* monoclinic HfScCu2Si2 (space group P21/m, No. 11): r²SCAN unit-cell edge length a 6.477 angstrom, length of lattice vector b 3.926 angstrom, length of lattice vector c 7.201 angstrom, D_calc 7.378 g/cm3, average nearest-neighbor distance ⟨dNN⟩ 2.497 angstrom, ∠(a, c) of the conventional cell 90.47 °
* triclinic C7H6ClNO4S (space group P-1, No. 2): rVV10 unit-cell edge length a 6.915 angstrom, length of lattice vector b 8.121 angstrom, length of lattice vector c 8.636 angstrom, D_calc 1.810 g/cm3, average nearest-neighbor distance ⟨dNN⟩ 1.248 angstrom, shortest center-to-vertex distance in the H coordination polyhedron 1.088 angstrom; vs experiment: a = 6.975, b = 8.231, c = 8.789 Å (298 K, on the paper's own axes)
* Cr2Ir (space group Cmcm): r²SCAN unit-cell edge length a 2.669 angstrom, length of lattice vector b 13.76 angstrom, length of lattice vector c 4.095 angstrom, D_calc 13.08 g/cm3, average nearest-neighbor distance ⟨dNN⟩ 2.509 angstrom, shortest center-to-vertex distance in the Cr coordination polyhedron 2.471 angstrom
* hexagonal Co5Al (space group P-62m, No. 189), at 2 GPa: GGA-PBEsol unit-cell edge length a 4.281 angstrom, length of lattice vector c 4.009 angstrom, D_calc 8.395 g/cm3, average nearest-neighbor distance ⟨dNN⟩ 2.453 angstrom, shortest center-to-vertex distance in the Al coordination polyhedron 2.472 angstrom, longest center-to-vertex distance in the Al coordination polyhedron 2.477 angstrom
* monoclinic ZrVO4 (space group P2/c, No. 13), no spin: r²SCAN unit-cell edge length a 4.843 angstrom, length of lattice vector b 5.200 angstrom, length of lattice vector c 5.001 angstrom, D_calc 5.492 g/cm3, average nearest-neighbor distance ⟨dNN⟩ 1.895 angstrom
* CrB-type YCo (space group Cmcm): r²SCAN unit-cell edge length a 4.103 angstrom, length of lattice vector b 10.15 angstrom, length of lattice vector c 3.854 angstrom, D_calc 6.120 g/cm3, average nearest-neighbor distance ⟨dNN⟩ 2.535 angstrom; vs experiment: a = 4.106, b = 10.358, c = 3.906 Å (single-crystal and powder diffraction, on the paper's own axes)
* tetragonal CsAuSe2 (space group P4/mbm, No. 127), at 1 GPa: HSE unit-cell edge length a 8.265 angstrom, length of lattice vector c 3.735 angstrom, D_calc 6.350 g/cm3, average nearest-neighbor distance ⟨dNN⟩ 2.784 angstrom, shortest center-to-vertex distance in the Au coordination polyhedron 2.478 angstrom, longest center-to-vertex distance in the Au coordination polyhedron 2.478 angstrom
* GaInB6N8 (space group Pmm2), at 1 GPa: r2SCAN+rVV10 unit-cell edge length a 2.671 angstrom, length of lattice vector b 12.33 angstrom, length of lattice vector c 4.916 angstrom, D_calc 3.709 g/cm3, average nearest-neighbor distance ⟨dNN⟩ 1.517 angstrom, mean bond length between the In site and its 3 nearest neighbours 1.834 angstrom